Simulation summary

r2SCAN+rVV10 gives As2O5Zr (C2/m, monoclinic) a calculated band gap of 2.73 eV.
r2SCAN+U predicts that O16V10Zr (C222, orthorhombic) has a calculated band gap of 0.74 eV.
HSE06 gives Fe3La2O7 (P21, monoclinic) a calculated band gap of 2.44 eV.
r2SCAN gives MnSiTb (P4/nmm, tetragonal) (remark: 4f levels left out) a calculated band gap of 0.00 eV.
HSE06 gives CsRa4B3N6 (Im-3m) a calculated band gap of 2.36 eV.
r2SCAN+rVV10 gives ZrSe4 (P4/nbm) a calculated band gap of 0.38 eV.
HSE06 gives O7Si2W2 (C2/m, monoclinic) a calculated band gap of 3.00 eV.
r2SCAN predicts that B5BaNO7 (P21, monoclinic) has a calculated band gap of 7.90 eV.
GW (G₀W₀@r2SCAN) gives AsS3Sb (P21/c, monoclinic) (start: r²SCAN) a calculated band gap of 3.02 eV. Experimentally, AsS3Sb (amorphous) has an optical gap of 1.87 eV (film, 298 K, indirect allowed Tauc fit, after 532 nm laser illumination, optical transmission).
r2SCANh gives Ag2Ba2Bi2PbTe4 (R-3m, rhombohedral) a calculated band gap of 0.17 eV.
r2SCAN+U predicts that Cu2NiHfO6 (R3) has a calculated band gap of 0.76 eV.
r2SCAN+U+rVV10 gives CoF6Sb (P-1, triclinic) a calculated band gap of 2.54 eV.
HSE06 predicts that Ba4FeMnO12Ta2 (P42/mmc, tetragonal) has a calculated band gap of 2.31 eV.
HSE06 predicts that AlNO4 (P61, hexagonal) has a calculated band gap of 5.26 eV.
r2SCAN gives BaZrO3 (I4/mcm) a calculated band gap of 3.74 eV. Experimentally, BaZrO3 (cubic perovskite, Pm-3m) has a band gap of 5.33 eV.
r2SCAN+U+rVV10 gives Cl7CoFeHo (P-1, triclinic) (remark: 4f levels left out) a calculated band gap of 2.49 eV.
r2SCAN predicts that Mn2Ni2SiSb (I-42d) has a calculated band gap of 0.00 eV.
r2SCAN+U gives F4NiPd (Pnc2, orthorhombic) a calculated band gap of 1.94 eV.
LAK gives K3Na2SiP3 (Cmce) a calculated band gap of 1.88 eV.
r2SCANh predicts that BaZrSe3 (barium zirconium selenide) (Pnma, orthorhombic) has a calculated band gap of 1.13 eV.
HSE06 gives FeIn2Te4 (Cm, monoclinic) a calculated band gap of 1.30 eV.
HSE06 predicts that O18Pb5SnTi6 (P4mm, tetragonal) has a calculated band gap of 2.09 eV.
r2SCAN gives Hf2GeN4 (Pnma) a calculated band gap of 2.23 eV.
HSE06 gives Au2Bi2CdCs2 (C2/m, monoclinic) a calculated band gap of 1.65 eV.
HSE06 predicts that Sr3GdAl8O16 (P21) has a calculated band gap of 1.01 eV.
r2SCAN+U gives MnO2Rb (I-42d, tetragonal) a calculated band gap of 0.00 eV.
r2SCAN+rVV10 gives rhombohedral germanium selenide (no spin) a calculated band gap of 0.48 eV. In the lab, GeSe (Pnma) shows a band gap of 1.0 eV (single crystal, optical absorption).
HSE06 predicts that AlLa2O6Sc (P21/c, monoclinic) has a calculated band gap of 5.92 eV.
PBEsol gives Bi (R-3c) a calculated band gap of 0.00 eV. In experiments on Bi (phase not stated), the band gap is 0.8 eV (monolayer, planar honeycomb bonded to SiC(0001), topologically nontrivial gap).
r2SCAN predicts that Cr2Nb13O15 (C2/m, monoclinic) has a calculated band gap of 0.00 eV.
PBE0 predicts that B2BaHfO6 (R-3c, rhombohedral) has a calculated band gap of 7.47 eV.
HSE06 gives RbAu (P63/mmc) a calculated band gap of 0.00 eV.